Computed values

Crystal & Space group & Case & Method & Remark & Result & experiment \\
\hline
CuSn$_8$Sb (copper tin antimonide) & C222 & - & DFT (PBE) & doubtful & DOS within ~0.2 eV of E$_F$ 0.572 states/eV per atom & - \\
SrCu$_2$Ga intermetallic & R$\bar{3}$m & uniaxial strain ε = -1% along [0001] & DFT (PBE) & - & DOS within ~0.2 eV of E$_F$ 0.484 states/eV per atom; avg. Fermi velocity v$_F$ 6.212 10⁵ m/s & - \\
lutetium tantalate & P$\bar{4}$m2 & - & DFT (PBEsol) & - & directional harmonic mean hole mass ⟨1/m$_h$*⟩⁻¹ 1.408 m₀ & - \\
Sc$_5$Al$_2$N$_7$ (scandium aluminum nitride) & C2/m & - & DFT (PBEsol) & doubtful: the gap is so narrow that the bands may be inverted & directional harmonic mean hole mass ⟨1/m$_h$*⟩⁻¹ 0.394 m₀ & - \\
orthorhombic germanium monosulfide & - & uniaxial strain ε = -1% along [001] & GW (G₀W₀@PBE) & doubtful: the k-points may have missed a band edge, or a crossing of bands & calculated energy gap 1.3 eV & unstrained GeS (Pnma): band gap 1.6 eV \\
SiSn & P3m1 & +1% biaxial strain in the (11-20) plane & DFT (PBEsol) & - & strain component in the direction normal to (11$\bar{2}$0) -0.743 % & - \\
CoFe$_2$Ni intermetallic & Pmm2 & - & DFT (PBE) & - & crystallographic density D$_x$ 8.383 g/cm³; average nearest-neighbor distance 2.491 angstrom; lattice parameter a 2.491 angstrom; lattice parameter b 3.587 angstrom; unit cell dimension c 5.084 angstrom; ⟨d⟩ from the Fe site to its 12 NNs 2.529 angstrom & - \\
TlTi$_5$S$_8$ (thallium titanium sulfide) & C2/m & -1.2% biaxial strain parallel to (001) & r2SCAN meta-GGA & - & DOS within ~0.4 eV of E$_F$ 0.581 states/eV per atom; energy relative to the unstrained structure 2.467 meV per atom; mean in-plane stress σ$_∥$ (positive = tensile) -1.605 GPa & - \\
KSc3VP4 & P-43m & -1.2% biaxial strain in the (001) plane & r2SCAN meta-GGA & - & DOS within ~0.2 eV of E$_F$ 0.818 states/eV per atom & - \\
Hf$_3$AlN (hafnium aluminum nitride) & Cmcm & - & PET-OMat-S (machine-learned potential) & - & volume 17 Å³ per atom & - \\
In2PAs & P-4m2 & - & PET-MAD-S 1.6+D3(BJ) (machine-learned potential) & without LO-TO splitting & highest optical phonon frequency at Γ 299 cm-1 & - \\
Be$_3$HgO$_4$ (beryllium mercury oxide) & I$\bar{4}$2m & - & DFT (PBE) & - & G$_{VRH}$ 75.32 GPa; Hill Young's modulus E$_H$ 195.9 GPa; stiffness matrix element C11 250.8 GPa; stiffness matrix element C12 132.6 GPa; stiffness matrix element C13 126.8 GPa & - \\
HfWSi (hafnium tungsten silicide) & P3m1 & - & vdW-DF2 & - & DOS within ~0.2 eV of E$_F$ 0.508 states/eV per atom; avg. Fermi velocity v$_F$ 3.486 10⁵ m/s; G$_{VRH}$ 39.72 GPa; Hill Young's modulus E$_H$ 108.7 GPa; stiffness matrix element C11 183.1 GPa; stiffness matrix element C12 93.78 GPa & - \\
InGaSe$_2$ (indium gallium selenide) & R3m & - & PBE+D3(BJ) & - & incompressibility 29 GPa & - \\
SiGe & P3m1 & - & DFT-LDA & - & volume 21 Å³ per atom & - \\
BePr$_3$PS$_4$ & P$\bar{4}$3m & - & DFT (PBEsol) & - & electronic density of states at the Fermi level N(E$_F$) 2.697 states/eV per atom; spin polarisation near the Fermi level 100 %; largest atomic spin magnetic moment 1.917 μ_B & - \\
trinickel aluminide & Fm$\bar{3}$m & external pressure of 6 GPa & DFT (PBEsol) & without LO-TO splitting & highest optical phonon frequency at Γ 352 cm-1 & - \\
NbCoTe$_2$ (niobium cobalt telluride) & - & 2D slab, in-plane ε$_{xx}$ = ε$_{yy}$ = +1% & MACE-MPA-0 (machine-learned potential) & - & energy relative to the unstrained structure 2.088 meV per atom; mean in-plane 2D stress (positive = tensile) 1.018 N/m & - \\
L12 Pd$_3$Fe & - & - & r2SCAN meta-GGA & - & DOS within ~0.2 eV of E$_F$ 0.625 states/eV per atom; avg. Fermi velocity v$_F$ 3.835 10⁵ m/s; spin polarisation near the Fermi level -48.89 %; largest atomic spin magnetic moment 3.520 μ_B & ordered moment 3 μB (for Fe, neutron diffraction) \\
LiInAsCl & P$\bar{6}$m2 & - & DFT (PBE) & - & formation energy -0.4 eV per atom & - \\
Ta3AlC2 & P63/mmc & - & r2SCAN meta-GGA & - & volume 13 Å³ per atom & volume 13.32 Å³/atom (293 K, diffraction) \\
aluminum tantalate & C2/m & uniaxial strain ε = -1.5% along [010] & HSE06@PBE & - & calculated energy gap 6.0 eV & - \\
Ba2CaTeO6 & Fm-3m & at 6 GPa & DFT (PBEsol) & - & calculated lowest direct bandgap 3.658 eV & - \\
lanthanum vanadite & R$\bar{3}$c & - & AM05 & - & magnetic moment per atom 0.4 μB per atom & - \\
K$_2$TaNbO$_6$ (potassium tantalum niobium oxide) & P4/mmm & uniaxial strain ε = -1.2% along [001] & HSE06 hybrid DFT & - & calculated energy gap 2.8 eV & unstrained KTa0.5Nb0.5O3 (alloy): band gap 3.6 eV \\
Sr$_2$GaSbO$_6$ & P4/mmm & - & optB88-vdW & - & volume 13 Å³ per atom & - \\
AgIn intermetallic & P$\bar{6}$m2 & with the lattice vectors of AgAl & DFT (PBEsol) & - & average nearest-neighbor distance 2.753 angstrom; ⟨d⟩ from the In site to its 12 NNs 2.845 angstrom & - \\
CaPbHfTiO6 & I-4 & +2% biaxial strain in the (110) plane & DFT (PBE) & - & volume 13 Å³ per atom & - \\
WMoTe4 & P-6m2 & - & PBE0 & - & calculated energy gap 1.9 eV & - \\
WMo$_3$S$_6$Se$_2$ & P$\bar{6}$m2 & uniaxial strain ε = +0.75% along [11$\bar{2}$0] & PBE+D3(BJ) & doubtful & electron band mass 0.62 m₀ & - \\
TaSi3C2Ge2 & P3m1 & - & r2SCAN meta-GGA & - & volume 15 Å³ per atom & - \\
L12 Nb$_3$Si & - & - & PET-OMAD-S (machine-learned potential) & doubtful: the cell is unstable against strain in DFT & stiffness matrix element C11 146.0 GPa; stiffness matrix element C12 194.0 GPa; stiffness matrix element C44 110.5 GPa & - \\